{"formula": "KPdIO5", "sg": "Imma, No. 74", "xc": "r2SCAN+rVV10", "theoretical VBM–CBM gap [eV]": 0.1}
{"formula": "MgMnTiO4", "sg": "Imma, No. 74", "xc": "r2SCAN+U", "D_calc [g/cm3]": 4.07, "signed distance to the hull of all other phases (positive above) [meV/atom]": 5}
{"formula": "Ti2WAl", "sg": "I4/mmm, No. 139", "xc": "r²SCAN", "volume [Å³/atom]": 16}
{"formula": "NpPt2Si2", "sg": "I4/mmm, No. 139", "xc": "r²SCAN", "E_f [eV/atom]": -1.0}
{"formula": "CsTl2VS4", "sg": "I-42m, No. 121", "xc": "PBE", "volume [Å³/atom]": 31}
{"formula": "K3B6O10Cl", "sg": "R3m, No. 160", "xc": "PBE", "D_calc [g/cm3]": 2.32, "cohesion energy [eV/atom]": 6.01, "expt.": "density = 2.428 g/cm³ (calculated from X-ray cell, X-ray diffraction)"}
{"formula": "Ba4Mg3(CO3)6(C2O4)", "sg": "P-1, No. 2", "xc": "PBE0", "D_calc [g/cm3]": 3.82, "signed distance to the hull of all other phases (positive above) [meV/atom]": 31}
{"formula": "Eu4As2O", "sg": "I4/mmm, No. 139", "xc": "r2SCAN+rVV10", "volume [Å³/atom]": 25, "expt.": "volume = 26.57 Å³/atom (diffraction)"}
{"formula": "K8Li8Cd3S11", "sg": "R3m", "xc": "r2SCAN+rVV10", "E_f [eV/atom]": -1.3}
{"formula": "SrBeAsF", "sg": "P4/nmm, No. 129", "xc": "r²SCAN", "magnetization M [μB per atom]": 0.0}
{"formula": "CdMnO2", "sg": "R-3m, No. 166", "xc": "r2SCAN+U", "largest atomic magnetic moment [μ_B]": 4.29, "magnetic polarization J [T]": 0.00}
{"formula": "Ni4H", "sg": "Pm-3m, No. 221", "xc": "r²SCAN", "magnetization M [μB per atom]": 0.5}